DFT results

Calculations on TiGe$_{2}$O$_{6}$ (space group P4$_{2}$/mnm, tetragonal) with HSE06 yield a magnetic moment per atom of 0.0 μ_B/atom.
Calculations on CaCu3Ga (space group I4mm) with PBEsol yield a formation energy from the elements of -0.1 eV/atom.
Calculations on the (101) facet of MoO$_{2}$ (molybdenum dioxide) (space group Pnma, orthorhombic) with RPBE yield a H adsorption energy (RPBE) of -0.29 eV.
Calculations on TiNbWPb (space group P4/nmm, tetragonal) with r2SCAN yield a density ρ of 10.92 g/cm3, a cohesive energy per atom of 5.47 eV/atom and a D(E$_{F}$) of 0.714 per eV per atom.
With r2SCAN, we obtain for Rb$_{4}$Hf$_{2}$B$_{7}$N$_{7}$F$_{12}$ (space group P3, trigonal) a formation energy from the elements of -2.7 eV/atom.
Calculations on TlInP$_{2}$ (space group I$\bar{4}$2d, tetragonal) with r²SCAN+rVV10 yield a bulk modulus K of 64 GPa.
With r2SCAN, we obtain for Fe6SnSi (space group P4/mmm) a maximum on-site magnetic moment of 2.77 μ_B, a spontaneous magnetization of 1.74 T, an absolute spin polarisation at the Fermi level of 44 % and an E(lowest non-FM order) − E(FM) of 43 meV per magnetic atom.
When TiO2 (rutile, P42/mnm) is measured, the cohesive energy is 6.6 eV per atom. When TiO2 (tetragonal) is measured, the density is 4.25 g/cm³ (theoretical (fully dense)). With r2SCAN, we obtain for TiO$_{2}$ (titanium dioxide) (space group Pc, monoclinic) a density ρ of 4.69 g/cm3 and a cohesive energy per atom of 6.71 eV/atom.
Calculations on PbMg$_{7}$S$_{8}$ (space group F$\bar{4}$3m, cubic) with HSE06 yield a calculated VBM–CBM gap of 2.2 eV.
Calculations on Al$_{8}$B$_{4}$C$_{3}$ (space group R$\bar{3}$c, rhombohedral) with r2SCAN yield a density ρ of 2.87 g/cm3, a decomposition energy ΔE$_{d}$ (compound minus competing phases) of 99 meV atom⁻¹ and a cohesive energy per atom of 5.18 eV/atom.
With r²SCAN+U, we obtain for CsFe$_{4}$Al$_{7}$O$_{17}$ (space group P6$_{3}$/mmc, hexagonal) a magnetic moment per atom of 0.0 μ_B/atom.
With r²SCAN+U+rVV10, we obtain for TiO(SeO$_{4}$) (space group P4/n, tetragonal) a formation energy from the elements of -1.8 eV/atom.
Calculations on Y$_{2}$C$_{2}$Te (space group Cmcm, orthorhombic) with r²SCAN+rVV10 yield a bulk modulus K of 84 GPa.
Experimentally, MnWO4 (P2/c) has a volume of 11.53 Å³/atom (diffraction). With r²SCAN+U, we obtain for hübnerite (manganese tungstate) a V/N of 12 Å3/atom.
With HSE06, we obtain for VO (vanadium monoxide) (space group Pmmn, orthorhombic) a maximum on-site magnetic moment of 2.16 μ_B, a spontaneous magnetization of 0.00 T and an E(lowest non-FM order) − E(FM) of -357 meV per magnetic atom.
With RPBE, we obtain for a (112)-oriented TaMnGa$_{6}$ surface (space group P4/mmm, tetragonal) (slab: large) a H adsorption energy (RPBE) of -0.29 eV.
With r2SCAN, we obtain for GeSi$_{2}$ (space group P$\bar{6}$m2, hexagonal) a magnetic moment per atom of 0.0 μ_B/atom.
With r2SCAN, we obtain for Nb$_{3}$Cu$_{2}$Bi$_{2}$ (space group P4/mmm, tetragonal) a density ρ of 9.24 g/cm3, a cohesive energy per atom of 4.45 eV/atom and a D(E$_{F}$) of 0.496 per eV per atom.
Calculations on Zn$_{4}$B$_{6}$O$_{13}$ (space group I$\bar{4}$3m, cubic) with r2SCAN yield a magnetic moment per atom of 0.0 μ_B/atom.
Calculations on PrRu2Si2 (space group Fddd, #70) with r2SCAN yield a density ρ of 7.12 g/cm3, a decomposition energy ΔE$_{d}$ (compound minus competing phases) of 72 meV atom⁻¹ and a D(E$_{F}$) of 0.55 per eV per atom.
With HSE06, we obtain for ordered Ba$_{0.5}$Sr$_{0.5}$TiO$_{3}$ (space group P4/mmm, tetragonal) a V/N of 12 Å3/atom.
With a fit to the RPA's screening (on r²SCAN's bands), we obtain for LiSrCdAsS (space group P$\bar{3}$m1, trigonal) a range-separation parameter μ of 1.20 Å⁻¹.
As measured, HgS (F-43m) has a density of 7.73 g/cm³ (β (black), powder) and a cohesive energy of 95 kcal/mol (four-coordinate structure). With r²SCAN+rVV10, we obtain for beta-HgS (space group F-43m) a density ρ of 7.54 g/cm3, a cohesive energy per atom of 2.09 eV/atom and a D(E$_{F}$) of 0.004 per eV per atom.
Calculations on Na2TaNbTe4 (space group P-6m2) with r²SCAN+rVV10 (remark: with spin-orbit coupling) yield a decomposition energy ΔE$_{d}$ (compound minus competing phases) of 32 meV atom⁻¹.